First-principles data

PBEsol run on Ni₃Ag₂Cu₇ in P4̄m2, #115 finished: theoretical density = 9.711 g/cm^3, average nearest-neighbor distance ⟨dNN⟩ = 2.521 Å, a-axis length = 3.628 Å, cell parameter along the c axis = 10.87 Å, average Ni-site bond length (12 nearest neighbors) = 2.565 Å
HSE06@PBE run on GaAlAs2 in Cm, -0.75% uniaxial strain along [100] finished: calculated band gap = 1.77 eV
PBE run on LaAgO2 in R-3m, +2% uniaxial strain along [0001], other dimensions held finished: calculated band gap = 2.95 eV
PBEsol run on Fe₂Co₂Ni in R3m, #160, -1.5% uniaxial strain along [11-20] (remark: doubtful) finished: N(E) within ~0.2 eV of EF = 1.115 states/eV per atom
PBE run on Ta₃Co₈Al in C2/m, #12, at 3 GPa finished: atomic volume = 12.2 Å^3/atom
SevenNet-l3i5 (machine-learned potential) run on δ′-NbN in P6₃/mmc, #194, started as NiAs type finished: formation energy = -0.95 eV/atom [observed: NbN (phase not stated): formation enthalpy -235.1 kJ/mol (298 K)]
rev-vdW-DF2 run on MnPS3 in C2/m, -0.75% uniaxial strain along [010] finished: a-axis length = 6.007 Å, b-axis length = 10.32 Å, cell parameter along the c axis = 6.706 Å, theoretical density = 3.047 g/cm^3, average nearest-neighbor distance ⟨dNN⟩ = 2.147 Å, minimum first-shell coordination distance d_min of P = 2.042 Å [observed: MnPS3 (C2/m): a = 6.08 Å (on the paper's own axes)]
r2SCAN run on Si₆C₄SnGe in P1, #1, +0.5% biaxial strain in the (001) plane finished: calculated band gap = 0.00 eV
WC run on FeCoNi₆ in P4/mmm, #123 finished: total magnetic moment per atom = 1.04 μB per atom
r2SCAN run on hexagonal FeTe in P6₃/mmc, #194 (remark: doubtful) finished: N(E) within ~0.2 eV of EF = 1.144 states/eV per atom, mean Fermi velocity ⟨vF⟩ = 2.782 10⁵ m/s
PBE run on Pt2NiCu3 in P-3m1, -2% biaxial strain in the (0001) plane finished: a-axis length = 2.638 Å, cell parameter along the c axis = 12.94 Å, theoretical density = 13.62 g/cm^3, average nearest-neighbor distance ⟨dNN⟩ = 2.594 Å, minimum first-shell coordination distance d_min of Ni = 2.638 Å, longest Ni bond length in the first coordination shell = 2.664 Å
PW91 run on Ge₂Al₂Te₅ in P3̄m1, #164, +1.2% biaxial strain in the (0001) plane (remark: doubtful) finished: N(E) within ~0.2 eV of EF = 0.117 states/eV per atom
PBEsol run on Na₃AlCSe in Ima2, #46, -1% biaxial strain in the (001) plane finished: longest Se bond length in the first coordination shell = 3.214 Å, strain along the (001) plane normal = 0.891 %
HSE06 run on Y₃LuO₆ in R3, #146, +3.6% biaxial strain in the (0001) plane finished: calculated minimum vertical band gap = 5.308 eV
PBE+D3 run on LiHAs₂O₆ in R32, #155 finished: atomic volume = 8.4 Å^3/atom
GLLB-SC run on GeSi₂O₆ in C222, #21, +0.5% uniaxial strain along [001] (remark: doubtful) finished: mh* (harmonic average over directions) = 3.377 m0
PBEsol run on Ga₅As₃Sb₂ in Cm, #8, -3.6% biaxial strain in the (001) plane, other dimensions held finished: calculated minimum vertical band gap = 0.342 eV [observed: GaAs0.6Sb0.4 (alloy, F-43m): band gap 0.95 eV (298 K, E0 transition; flash-evaporated films and bulk samples, optical measurement)]
MACE-MPA-0 (machine-learned potential) run on HfNbAlC in P6̄m2, #187, P-6m2 order with 33% unlike pairs finished: atomic volume = 15.8 Å^3/atom
PET-OMat-S (machine-learned potential) run on Li₇TaO₆ in R3, #146, -1.5% uniaxial strain along [1-100] finished: E_strain = 0.865 meV/atom, uniaxial stress (+ tensile, − compressive) = -1.970 GPa
revPBE run on WNb₃ in P4/mmm, #123 finished: atomic volume = 17.8 Å^3/atom
PBEsol run on rock salt SrSe, -1.2% uniaxial strain along [001] (remark: without LO-TO splitting) finished: highest Γ-point phonon frequency = 150 cm-1 [observed: unstrained SrSe (Fm-3m): zone-centre TO phonon 141 cm⁻¹]
PBEsol run on cubic perovskite BaTiO₃ finished: average electron effective mass = 0.57 m0 [observed: BaTiO3 (P4mm): electron mass 6.5 m_e]
GFN1-xTB (tight binding) run on alpha-Ti in P63/mmc finished: G_VRH = 55.89 GPa, polycrystalline Young's modulus (Hill) = 149.4 GPa, elastic stiffness coefficient c11 = 242.5 GPa, elastic stiffness coefficient c12 = 119.0 GPa, elastic stiffness coefficient c13 = 106.1 GPa, elastic stiffness coefficient c33 = 227.7 GPa [observed: shear modulus 45 GPa (298 K, annealed), Young's modulus 103 GPa, C11 162.4 GPa (single crystal), C12 92 GPa (hcp alpha, single crystal, ultrasonic), C13 69 GPa (hcp alpha, single crystal, ultrasonic), C33 181 GPa (α (hcp), single crystal, 298 K)]
HSE06 run on SbAs in R3m, #160 finished: calculated band gap = 0.00 eV [observed: band gap 0 eV (metallic, no gap)]
PBEsol run on K3ZnH5 in I4/mcm, -1.5% biaxial strain in the (001) plane finished: E_strain = 1.502 meV/atom, average in-plane stress (σxx + σyy)/2 (tensile > 0) = -0.526 GPa
PET-OMat-S (machine-learned potential) run on CoCu₂Ga in P4mm, #99 finished: lowest zone-center optical phonon frequency (negative if imaginary) = 146.4 cm-1
rigid-ion Morse (force field) run on Ca₂TiSnO₆ in Fm3̄m, #225 (remark: without LO-TO splitting) finished: highest Γ-point phonon frequency = 946 cm-1
PBE run on In₂Ga₃P₃As₂ in Cm, #8, -0.75% biaxial strain in the (100) plane finished: atomic volume = 23.9 Å^3/atom
HSE06@PBE run on HfGeSi₄N₈ in I4̄, #82, +0.5% uniaxial strain along [001] finished: calculated band gap = 3.90 eV
LDA run on La₂CoAlO₆ in P4/mmm, #123 finished: maximum spin magnetic moment on a single atom = 0.000 Bohr magnetons
Stillinger-Weber (force field) run on greenockite (CdS) (remark: doubtful: it includes the strain energy of another functional's geometry) finished: E − EZB = 0.10 meV/atom
r2SCAN+D3(BJ) run on TaS₂ in P6₃/mmc, #194, on the lattice of TaSe2 finished: calculated band gap = 0.00 eV